Simulation summary

According to PBE, CdMnTe2 (space group I-42d) (remark: not the ground state) has a ρ of 5.168 g/cm^3, a mean NN distance of 2.774 Å, a lattice constant a of 6.471 Å, a c-axis length of 12.97 Å and a shortest Cd–X distance (X any atom) of 2.869 Å.

Experimentally, CdF2 (Fm-3m) has a density of 6.3 g/cm³ (298 K) and a = 5.41 Å (CaF2 type). According to PBE, cubic cadmium fluoride has a ρ of 6.066 g/cm^3, a mean NN distance of 2.374 Å, a lattice constant a of 5.482 Å and an average Cd-site bond length (8 nearest neighbors) of 2.374 Å.

According to PBEsol, MoCo₃ (space group #221) has a ρ of 10.21 g/cm^3, a mean NN distance of 2.503 Å, a lattice constant a of 3.540 Å and an average Mo-site bond length (12 nearest neighbors) of 2.503 Å.

At the PBE+D3(BJ) level, VMoSe₄ (space group #11) shows a ρ of 6.477 g/cm^3, a mean NN distance of 2.503 Å, a lattice constant a of 5.829 Å, a b of 3.272 Å, a c-axis length of 12.56 Å and an angle between the a and c axes of the conventional cell of 97.87 °.

Measurements on SiC (α (hexagonal), P63mc) find a density of 3.21 g/cm³. According to PBE, SiC (space group Pmm2) has a ρ of 3.099 g/cm^3, a mean NN distance of 1.842 Å, a lattice constant a of 2.993 Å, a b of 3.109 Å, a c-axis length of 9.233 Å and an average C-site bond length (4 nearest neighbors) of 1.850 Å.

At the PBE level, IrNi₄Si₁₀ (space group #71) shows a ρ of 5.667 g/cm^3, a mean NN distance of 2.358 Å, a lattice constant a of 3.899 Å, a b of 5.471 Å, a c-axis length of 19.45 Å and an average Ir-site bond length (8 nearest neighbors) of 2.456 Å.

According to rVV10, Pb₄NF₄Cl (space group #8) has a ρ of 7.090 g/cm^3, a mean NN distance of 2.333 Å, a lattice constant a of 9.192 Å, a b of 8.141 Å, a c-axis length of 5.981 Å and an angle between the a and c axes of the conventional cell of 92.92 °.

In the lab, unstrained TiN (cubic, Fm-3m) shows a density of 5.4 g/cm³ (293 K). According to PBEsol, δ-titanium nitride (+2% uniaxial strain along [001]) has a ρ of 5.446 g/cm^3, a mean NN distance of 2.097 Å, a shortest Ti–neighbor distance in the first coordination shell of 2.097 Å, a largest Ti–ligand distance in the first coordination shell of 2.145 Å and an average lateral strain of -0.294 %.

According to r2SCAN, Ga₂AlSb₃ (space group #119) has a ρ of 5.065 g/cm^3, a mean NN distance of 2.660 Å, a lattice constant a of 4.350 Å, a c-axis length of 18.42 Å and an average Sb-site bond length (4 nearest neighbors) of 2.662 Å.

In the lab, unstrained CdIn2O4 (spinel, Fd-3m) shows a density of 6.92 g/cm³ (powder). According to PBE, spinel cadmium indate (+1.5% uniaxial strain along [110]) has a ρ of 6.606 g/cm^3, a mean NN distance of 2.214 Å, a shortest Cd–neighbor distance in the first coordination shell of 2.235 Å, a largest Cd–ligand distance in the first coordination shell of 2.243 Å and an average lateral strain of -0.505 %.

According to PBEsol, ordered Ga₀.₅Al₀.₅N (space group #160) has a ρ of 4.430 g/cm^3, a mean NN distance of 1.741 Å, a lattice constant a of 3.112 Å, a c-axis length of 16.73 Å and an average N-site bond length (4 nearest neighbors) of 1.848 Å.

In the lab, ScLaO3 (perovskite, Pnma) shows a density of 5.786 g/cm³ (from unit-cell volume). At the PBEsol level, ScLaO₃ (space group #155) shows a ρ of 5.459 g/cm^3, a mean NN distance of 2.179 Å, a lattice constant a of 5.824 Å, a c-axis length of 14.41 Å and an average La-site bond length (6 nearest neighbors) of 2.418 Å.

At the PBE level, TiSn (space group #164) shows a ρ of 5.671 g/cm^3, a mean NN distance of 2.769 Å, a lattice constant a of 4.409 Å, a c-axis length of 5.795 Å and an average Ti-site bond length (4 nearest neighbors) of 2.850 Å.

According to PBE, Zn₄HgSnS₆ (space group #164) has a ρ of 5.723 g/cm^3, a mean NN distance of 2.578 Å, a lattice constant a of 3.735 Å, a c-axis length of 18.57 Å and an average Zn-site bond length (6 nearest neighbors) of 2.588 Å.

At the PBE level, ordered Hf₀.₅Zr₀.₅W₂ (space group #216) (+3% biaxial strain in the (001) plane) shows a ρ of 14.56 g/cm^3, a mean NN distance of 2.835 Å, a shortest W–neighbor distance in the first coordination shell of 2.700 Å, a largest W–ligand distance in the first coordination shell of 2.783 Å and an ε_⊥ (normal to the (001) plane) of -3.015 %.

At the rev-vdW-DF2 level, Sn₅Cd₃O₈ (space group #99) shows a ρ of 5.963 g/cm^3, a mean NN distance of 2.226 Å, a lattice constant a of 3.944 Å, a c-axis length of 18.95 Å and an average Cd-site bond length (4 nearest neighbors) of 2.214 Å.

According to PBE, V₂InC (space group #194) has a ρ of 7.067 g/cm^3, a mean NN distance of 2.259 Å, a lattice constant a of 3.022 Å, a c-axis length of 13.59 Å and an average V-site bond length (3 nearest neighbors) of 2.036 Å.

At the PBEsol level, VMoN₂ (space group #187) shows a ρ of 8.000 g/cm^3, a mean NN distance of 2.082 Å, a lattice constant a of 2.827 Å, a c-axis length of 5.245 Å and an average V-site bond length (6 nearest neighbors) of 2.070 Å.

Measurements on WO3 (P4/nmm) find a = 5.303, c = 3.935 Å (diffraction). Measurements on WO3 (P21/c) find a density of 7.16 g/cm³. According to r2SCAN, tetragonal tungsten trioxide (space group #129) has a ρ of 6.904 g/cm^3, a mean NN distance of 1.817 Å, a lattice constant a of 5.300 Å and a c-axis length of 3.970 Å.

At the PBEsol level, ScGaAl2O6 (space group R32) (R32 order with 75% unlike pairs) shows a ρ of 4.577 g/cm^3, a mean NN distance of 1.916 Å, a lattice constant a of 4.984 Å and a c-axis length of 26.78 Å.

At the PBEsol level, BiTiO₃ (space group #221) shows a ρ of 8.372 g/cm^3, a mean NN distance of 2.125 Å, a lattice constant a of 3.925 Å and an average Ti-site bond length (6 nearest neighbors) of 1.962 Å.

According to r2SCAN, VCoSi (space group #216) (+3% biaxial strain in the (001) plane) has a ρ of 5.661 g/cm^3, a mean NN distance of 2.361 Å, a shortest Si–neighbor distance in the first coordination shell of 2.361 Å, a largest Si–ligand distance in the first coordination shell of 2.361 Å and an ε_⊥ (normal to the (001) plane) of -2.075 %.

At the PBE level, MnCoPdCu (space group #25) shows a ρ of 8.958 g/cm^3, a mean NN distance of 2.538 Å, a lattice constant a of 2.691 Å, a b of 3.731 Å, a c-axis length of 5.241 Å and an average Cu-site bond length (12 nearest neighbors) of 2.633 Å.

According to PBE, MgHgPbSe3 (space group P-6) has a ρ of 6.749 g/cm^3, a mean NN distance of 2.829 Å, a lattice constant a of 7.293 Å, a c-axis length of 3.573 Å and an average Mg-site bond length (6 nearest neighbors) of 2.777 Å.